AlLiS₄Tl₂Zn (C222) by DFT-HSE06 -> calculated electronic band gap 2.53 eV
BiKNaS₂ (Pc) by DFT-HSE06 -> calculated electronic band gap 2.24 eV
Cu₃HfLiTe₄ (P4̄3m) by DFT-HSE06 -> calculated electronic band gap 2.30 eV
BaBiNbRu₂Zr₄ (P4/nmm) by DFT-r2SCAN -> calculated electronic band gap 0.00 eV
Pt₃W (P3̄m1) by DFT-PBEsol -> calculated electronic band gap 0.00 eV
copper barium tin sulfide (C222₁) by an optimally tuned hybrid with spin-orbit coupling -> calculated electronic band gap 2.58 eV; vs lab value: BaCu2SnS4 (trigonal, P31): band gap = 1.96 eV
B₁₀FeLa₂ (Pbam) by DFT-HSE06 -> calculated electronic band gap 0.00 eV
As₆CaO₂₄Th₄ (P1) by DD-RSH-CAM with spin-orbit coupling -> calculated electronic band gap 8.19 eV
Cd₂Li₆Se₁₂Si₃Zn (I4̄) by r²SCAN+rVV10 -> calculated electronic band gap 3.04 eV
Mg₁₆N₂₄Sb₇Tc (Pm) by HSEsol -> calculated electronic band gap 1.26 eV
Ba2InTaO6 (Fm-3m) by DFT-HSE06 -> calculated electronic band gap 5.91 eV
Ti4MoN5 (I4/m) by DFT-r2SCAN -> calculated electronic band gap 0.00 eV
GaAl(BO3)2 (R-3) by DFT-HSE06 -> calculated electronic band gap 7.06 eV
Li₃Mo₆NaSe₈ (R3̄) by DFT-r2SCAN -> calculated electronic band gap 1.47 eV
HN₅Sc₂Ti₂ (C2) by DFT-HSE06 -> calculated electronic band gap 1.84 eV
Cu₂O₂Sr (I4₁/amd) by DFT-HSE06 -> calculated electronic band gap 3.19 eV; vs lab value: band gap = 3.3 eV
Ag₃Ge₂Hg₂KS₈ (P4̄) by DFT-r2SCAN -> calculated electronic band gap 1.12 eV
Bi3Sb2Br15 (Cmc21) by DFT-HSE06 -> calculated electronic band gap 2.95 eV
Ga₁₆Ni₇PtS₃₂ (C2/m) by r²SCAN+U+rVV10 -> calculated electronic band gap 0.33 eV
F₃₀MoO₆Te₆ (P1̄) by r²SCAN+rVV10 -> calculated electronic band gap 3.23 eV
Al₂Ba₆Ga₁₀O₂₅ (C2) by DFT-r2SCAN -> calculated electronic band gap 3.78 eV
Mg3TeO6 (R3) by DFT-HSE06 -> calculated electronic band gap 5.04 eV
cadmium silicon diphosphide (Pna2₁) by DFT-HSE06 -> calculated electronic band gap 2.33 eV; vs lab value: CdSiP2 (chalcopyrite, I-42d): band gap = 2.2 eV (0 K)
Ge₆N₁₁Sm₃ (P4bm) by DFT-r2SCAN (remark: 4f levels left out) -> calculated electronic band gap 3.24 eV